W3MoS2Se6 in P3m1, +2.4% uniaxial strain along [11-20], other dimensions held
functional: rev-vdW-DF2
remark: doubtful
me*: 0.48 mₑ

cubic ordered Sn0.75Si0.25C in P-43m
functional: PBEsol
calculated band gap: 1.65 eV

monoclinic GeSi5 in C2/m, -4.5% axial strain along [010] at fixed cross-section
functional: LDA
remark: doubtful
strain energy per atom: 25.26 meV atom⁻¹

NaI in Fm-3m, +2.4% biaxial strain in the (001) plane, other dimensions held
functional: GW (G₀W₀@LDA)
calculated lowest direct band-gap energy E_dir: 5.542 eV
lab value: unstrained NaI (Fm-3m): band gap 5.9 eV

tetragonal Mg2ZnO3 in I4/mmm, +1.6% axial strain in the [100] direction
functional: SevenNet-0 (machine-learned potential)
minimum optical phonon frequency ω_min at the Γ point (imaginary modes negative): 147.9 cm-1

hexagonal GdAgGe in P-62m
functional: PBEsol
average volume per atom: 20.3 Å³/atom
lab value: volume 20.92 Å³/atom (diffraction)

hexagonal rhenium ditelluride (ReTe2) in P6_3/mmc
functional: SCAN
remark: doubtful: it includes the strain energy of another functional's geometry
formation energy per atom: 0.20 eV per atom

tetragonal ordered Ge0.25Sn0.75O in P4mm
functional: rVV10
formation energy per atom: -1.38 eV per atom

tetragonal Fe2Pt3Ni3 in P4mm, (001) biaxial strain, ε = +2%
functional: PET-OMat-S (machine-learned potential)
average volume per atom: 13.2 Å³/atom

orthorhombic Ni2LiAg3H4 in Amm2
functional: PET-OMat-S (machine-learned potential)
shear modulus (VRH average): 25.04 GPa
modulus of elasticity (Hill average): 68.48 GPa

tetragonal MgCu2 in I4/mmm, +3% axial strain in the [100] direction
functional: PBE
density of states within about 0.2 eV of the Fermi energy: 0.321 states/eV per atom
mean Fermi speed: 10.45 10⁵ m/s
uniaxial tensile stress (negative in compression): -0.306 GPa

tetragonal Mn6Cu2CO in P4/mmm
functional: MACE-MPA-0 (machine-learned potential)
remark: without LO-TO splitting
highest-frequency Γ mode without LO–TO splitting: 582 cm-1

hexagonal CuCd4Sb3 in P-6m2, at 1 GPa
functional: PBEsol
a: 4.940 Å
c lattice constant: 8.957 Å
ρ_calc: 7.706 g/cc
average nearest-neighbor distance: 2.807 Å
average Sb-site bond length (8 nearest neighbors): 3.072 Å

orthorhombic HfPdSi in Pnma
functional: AM05
formation energy per atom: -1.05 eV per atom

Sr2WCrO6 in Fmmm
functional: PBE+U
formation energy per atom: -2.76 eV per atom

spinel zinc thioaluminate
functional: PBEsol
average volume per atom: 17.7 Å³/atom
lab value: volume 17.88 Å³/atom (diffraction)